Calculated properties

compound	space group	system	method	theoretical least direct gap [eV]	expt.
wolframite InTaO4	P2/c	-	r²SCAN0	6.78	-
cubic Rb2TeBr6	-	-	vdW-DF2	2.01	-
Cu3N	Pm-3m	on the r2SCAN structure	LC-ωPBE	5.55	Cu3N (Pm-3m): smallest direct gap = 2.15 eV (film, direct, activated reactive evaporation)
CsSCN	Pnma	-	HSE06+D3	5.49	-
Hg3AsS4Cl	P63mc	on the r2SCAN structure	HISS	3.14	-
cotunnite-type PbBr2	Pnma	-	HSE	3.80	band gap = 4.1 eV (8 K, two-photon excitation spectroscopy)
SnF4	I4/mmm	-	B3LYP	5.97	-
double perovskite TiMgLa2O6	-	on the r2SCAN structure	CAM-B3LYP	8.10	-
Ga2Ru	Fddd	-	HSE06+D3	1.61	-
zinc-blende BAs	-	on the r2SCAN structure	G₀W₀@HSE06	4.49	smallest direct gap = 4.12 eV (zinc blende, 300 K, spectroscopic ellipsometry)
TaCaO2N	Pmc21	-	r²SCAN+D4	2.03	TaCaO2N (perovskite, Pnma): optical gap = 2.4 eV (powder, from absorption onset wavelength, diffuse reflectance)
BGO (Bi4Ge3O12)	-	on the r2SCAN structure	PBE0	5.71	band gap = 4.1 eV (eulytite, 298 K, approximate)